DFT results

Q: What does HSE give for K2Li4BiSb [No. 25] (-0.75% uniaxial strain along [001])?
A: The calculated band gap is 1.10 eV.

Q: What does TASK give for ordered In0.125Ga0.375Al0.5P [No. 160]?
A: The mean electron mass is 0.38 electron masses.

Q: What does vdW-DF give for BaAgCuSi [No. 160]?
A: The calculated band gap is 0.00 eV.

Task: estimate the HSE result for LaGeN2F [No. 63] (-0.8% uniaxial strain along [100]).
Answer: lattice constant a 3.680 Å, lattice constant b 11.01 Å, lattice constant c 7.760 Å, density 5.462 g/cm³, mean distance to the nearest neighbour 2.035 Å and shortest distance from F to its first shell of neighbours 2.571 Å

Task: estimate the WC result for CdMg2Zn2S2Te3 [Cm] (remark: doubtful).
Answer: hole mass (harmonic mean over directions) 0.293 m_e

Q: What does r²SCAN give for RuRh2Pt [I-4m2] (+1.5% uniaxial strain along [001], other dimensions held)?
A: The mean distance to the nearest neighbour is 2.698 Å, the shortest distance from Rh to its first shell of neighbours is 2.698 Å and the longest distance from Rh to its first shell of neighbours is 2.731 Å.

Task: estimate the DFT-LDA result for Zr2CuSn [P4/mmm] (on the lattice of Ti2CuSn) (remark: doubtful).
Answer: mean Fermi velocity 3.612 10⁵ m/s

Task: estimate the mBEEF result for AgAuSn8 [C222].
Answer: volume 25.1 Å³ per atom

Q: What does r2SCAN+rVV10 give for Ga2Al2BAs5 [No. 160] (+1% biaxial strain in the (10-10) plane)?
A: The volume is 21.2 Å³ per atom.

Task: estimate the GGA-PBEsol result for Zr2ZnN [R-3m].
Answer: lowest optical phonon at the zone centre (negative if imaginary) 123.5 cm⁻¹, resistivity from phonons at 300 K (in the basal plane) 39.39 μΩ cm, resistivity from phonons at 300 K (along c) 52.85 μΩ cm, electron-phonon coupling constant λ 0.588 and electrons' mean free path at 300 K 3.672 nm

Q: What does r2SCAN+rVV10 give for Cu3SbS4 [No. 215] (+2.4% uniaxial strain along [111], other dimensions held)?
A: The density of states within about 0.2 eV of the Fermi level is 0.254 states/eV per atom.

Q: What does r2SCAN+rVV10 give for AlScO3 [No. 11]?
A: The volume is 10.6 Å³ per atom.
As measured, AlScO3 (Pnma) has a volume of 9.30 Å³/atom (293 K, diffraction).

Task: estimate the WC result for VRu2Zn [No. 123] (at 8 GPa).
Answer: density of states within about 0.2 eV of the Fermi level 0.665 states/eV per atom and mean Fermi velocity 3.575 10⁵ m/s

Task: estimate the r²SCAN result for YAlF6 [No. 225] (+1.5% biaxial strain in the (001) plane) (remark: without LO-TO splitting).
Answer: top optical phonon 636 cm⁻¹

Q: What does GGA-PBEsol give for Mg4ZnCdS6 [No. 12] (at 20 GPa) (remark: without LO-TO splitting)?
A: The top optical phonon is 448 cm⁻¹.

Q: What does evGW0@r2SCAN give for CaAg2GeS4 [No. 23] (+1.5% uniaxial strain along [100], other dimensions held)?
A: The calculated band gap is 1.54 eV.